Computed values

Experiment gives PbTe (Fm-3m) a volume of 33.73 Å³/atom (diffraction). With PET-OMAD-S (machine-learned potential), we obtain for lead telluride (P-6m2, hexagonal) a volume of 34 Å³/atom.

In the lab, unstrained InP (F-43m) shows a volume of 25.41 Å³/atom (diffraction). With PBEsol, we obtain for indium phosphide (-2.4% strain applied along the [110] axis) a volume of 25 Å³/atom.

When NaInSe2 (R-3m) at ambient pressure is measured, the volume is 23.79 Å³/atom (diffraction). Calculations on NaInSe2 (R-3m, rhombohedral) (pressurized to 2 GPa) with PET-OMAD-S (machine-learned potential) yield a volume of 23 Å³/atom.

With r²SCAN+D4, we obtain for zinc silicon nitride (R3m, rhombohedral) (biaxial ε_∥ = +1.5%, (0001) plane) a volume of 11 Å³/atom.

As measured, SrCd2Sb2 (P-3m1) has a volume of 30.04 Å³/atom (diffraction). Calculations on SrCd2Sb2 (P-3m1, trigonal) with PBEsol yield a volume of 30 Å³/atom.

Calculations on TlBiSe2 (I4/mcm) with PET-OMAD-S (machine-learned potential) yield a volume of 28 Å³/atom.

Experiment gives unstrained Ge (Fd-3m) a volume of 22.64 Å³/atom (298 K, diffraction). With LAK, we obtain for diamond-cubic Ge (Fd-3m) (-1.5% biaxial strain in the (001) plane) a volume of 24 Å³/atom.

When Rb2TiCl6 (Fm-3m) is measured, the volume is 27.13 Å³/atom (diffraction). Calculations on K2PtCl6-type rubidium hexachlorotitanate with PBEsol yield a volume of 27 Å³/atom.

With PBEsol, we obtain for ScAlN2 (R3m) a volume of 12 Å³/atom.

When AlPO4 (P3121) at ambient pressure is measured, the volume is 12.86 Å³/atom (diffraction). Calculations on AlPO4 (I-4) (at 12 GPa) with LDA yield a volume of 10 Å³/atom.

In the lab, AlAs (F-43m) shows a volume of 22.67 Å³/atom (diffraction). With revTPSS, we obtain for aluminum arsenide a volume of 23 Å³/atom.

Calculations on Y3ScNi4Bi4 (P-43m) with PBEsol yield a volume of 21 Å³/atom.